[DFT (r2SCAN)] VRe3Ni2 intermetallic in P-62m: calculated band-gap energy = 0.0 eV
[DFT (r2SCAN)] Co4Be3 in R-3: heat of formation = -0.1 eV atom⁻¹
[r2SCAN+rVV10] ThOTe (thorium oxytelluride) in R-3m: calculated lowest direct bandgap = 1.54 eV [experiment: ThOTe (P4/nmm): optical gap 1.45 eV (at an unstated temperature, by optical absorption, on a single crystal)]
[DFT (r2SCAN)] LaPb2 intermetallic in I41/amd: calculated band-gap energy = 0.0 eV
[DFT (r2SCAN)] orthorhombic barium cerate in Pnma: heat of formation = -3.4 eV atom⁻¹ [experiment: formation enthalpy -1690 kJ/mol (298.15 K, solution calorimetry in HCl + KI)]
[the RPA on formation and cohesion (on PBEsol's orbitals)] Li2PtSn intermetallic in F-43m (remark: from white Sn): energy of formation from the elements within the RPA = -0.67 eV atom⁻¹
[hybrid DFT (HSE06)] cubic antiperovskite Sr3BiN: calculated band-gap energy = 0.9 eV [experiment: band gap 0.89 eV (powder, diffuse reflectance)]
[DFT (r2SCAN)] MgMnS2 in R-3m: calculated band-gap energy = 2.2 eV
[optB86b-vdW] NbSeS in P-6m2: average volume per atom = 20 Å3/atom
[r2SCAN+rVV10] Pb3S2Br2 in R-3m: average volume per atom = 30 Å3/atom
[r2SCAN+U] MoP2O7 in P-1: heat of formation = -2.3 eV atom⁻¹
[r2SCAN+rVV10] Cu7O8 in P-1: largest local moment = 0.55 μB, saturation magnetization = 0.08 T, magnitude of the spin polarization at the Fermi level = 42 %
[DFT (PBE)] NaSiBO4 in I-4: density = 2.70 g/cm3, decomposition energy ΔEd (compound minus competing phases) = -4 meV/atom, cohesive energy (E_coh) = 5.98 eV atom⁻¹
[DFT (r2SCAN)] FeOBr (iron(III) oxybromide) in Pmmn: average volume per atom = 19 Å3/atom
[r2SCAN+rVV10] Ba2ScAlTe3Se2 in Cmc21: average volume per atom = 32 Å3/atom
[hybrid DFT (HSE06)] Cs2BaGe4 (cesium barium germanide) in R3m: calculated band-gap energy = 1.8 eV
[DFT (r2SCAN)] epsilon-niobium mononitride: average volume per atom = 11 Å3/atom [experiment: NbN (Fm-3m): volume 10.57 Å³/atom (diffraction)]
[hybrid DFT (HSE06)] Cd2OS in Pmc21: calculated lowest direct bandgap = 1.30 eV, density = 5.56 g/cm3, decomposition energy ΔEd (compound minus competing phases) = 46 meV/atom
[DFT (r2SCAN)] BiSnSbO6 in P312: average volume per atom = 14 Å3/atom
[DFT (r2SCAN)] CaNi5Ge3 (calcium nickel germanide) in Cmcm: heat of formation = -0.4 eV atom⁻¹
[r2SCAN+rVV10] GeTe2 (germanium ditelluride) in P42/nmc: density = 5.64 g/cm3, cohesive energy (E_coh) = 3.01 eV atom⁻¹, electronic DOS g(EF) = 0.148 per eV per atom
[DFT (r2SCAN)] K2Cu(CO3)2 in Fdd2: largest local moment = 0.66 μB, saturation magnetization = 0.08 T, magnetic energy difference ΔE = E_other − EFM (lowest-energy other order) = 1 meV per magnetic atom
[DFT (r2SCAN)] LiSrAs (lithium strontium arsenide) in P-6m2: density = 3.89 g/cm3, decomposition energy ΔEd (compound minus competing phases) = 90 meV/atom, cohesive energy (E_coh) = 3.20 eV atom⁻¹
[DFT (PBE)] SnS (tin(II) sulfide) in P-6m2: net spin moment = 0.0 μ_B/atom